Calculated properties

r2SCAN meta-GGA predicts that Sr2GdBiO6 [P21/c] (remark: the magnetic order is undecided) has a maximum magnetic moment on an individual atom of 6.83 Bohr magnetons, a saturation magnetization of 0.00 T and an energy change from FM to the most stable non-FM ordering of 0.0 meV per magnetic atom.
r2SCAN meta-GGA gives hexagonal Mn2CN2S [P-6m2] a maximum magnetic moment on an individual atom of 4.13 Bohr magnetons, a saturation magnetization of 0.00 T and an energy change from FM to the most stable non-FM ordering of -165 meV per magnetic atom.
r2SCAN+U gives Mn4F11 [P-1] a maximum magnetic moment on an individual atom of 3.68 Bohr magnetons, a saturation magnetization of 0.00 T and an energy change from FM to the most stable non-FM ordering of -1.5 meV per magnetic atom.
r2SCAN meta-GGA gives orthorhombic RhNiCr [Cmcm] a maximum magnetic moment on an individual atom of 2.53 Bohr magnetons, a saturation magnetization of 0.00 T, an absolute spin polarisation at the Fermi level of 0.0 % and an energy change from FM to the most stable non-FM ordering of -14 meV per magnetic atom.
r2SCAN+U predicts that orthorhombic CrAs3O6 [Aem2] has a maximum magnetic moment on an individual atom of 2.39 Bohr magnetons, a saturation magnetization of 0.00 T and an energy change from FM to the most stable non-FM ordering of -93 meV per magnetic atom.
r2SCAN meta-GGA gives NpPdAs [P63/mmc] a maximum magnetic moment on an individual atom of 3.81 Bohr magnetons, a saturation magnetization of 0.74 T, an absolute spin polarisation at the Fermi level of 81 % and an energy change from FM to the most stable non-FM ordering of 6 meV per magnetic atom.
r2SCAN meta-GGA gives Ti2Mn2CuAl [C2/m] a maximum magnetic moment on an individual atom of 3.26 Bohr magnetons, a saturation magnetization of 0.49 T, an absolute spin polarisation at the Fermi level of 19 % and an energy change from FM to the most stable non-FM ordering of 29 meV per magnetic atom.
r2SCAN+rVV10 gives triclinic VNbO2F4 [P1] a maximum magnetic moment on an individual atom of 1.42 Bohr magnetons, a saturation magnetization of 0.00 T and an energy change from FM to the most stable non-FM ordering of -7 meV per magnetic atom.
r2SCAN+U predicts that monoclinic Cr5O6F6 [C2/m] has a maximum magnetic moment on an individual atom of 2.20 Bohr magnetons, a saturation magnetization of 0.80 T, an absolute spin polarisation at the Fermi level of 100 % and an energy change from FM to the most stable non-FM ordering of 48 meV per magnetic atom.
r2SCAN meta-GGA predicts that LiSc2Mg2Ti2C [R-3m] has a maximum magnetic moment on an individual atom of 0.30 Bohr magnetons, a saturation magnetization of 0.12 T, an absolute spin polarisation at the Fermi level of 19 % and an energy change from FM to the most stable non-FM ordering of 19 meV per magnetic atom.
r2SCAN+U gives Li2FeO3 [Fddd] a maximum magnetic moment on an individual atom of 3.28 Bohr magnetons, a saturation magnetization of 0.00 T and an energy change from FM to the most stable non-FM ordering of -60 meV per magnetic atom.
r2SCAN+U gives cobalt aluminate spinel a maximum magnetic moment on an individual atom of 2.50 Bohr magnetons, a saturation magnetization of 0.00 T and an energy change from FM to the most stable non-FM ordering of -11 meV per magnetic atom. Experimentally, it has an ordered moment of 2.4 μB (spinel, powder, for Co, 1.6 K, zero-field 59Co NMR with measured hyperfine coupling).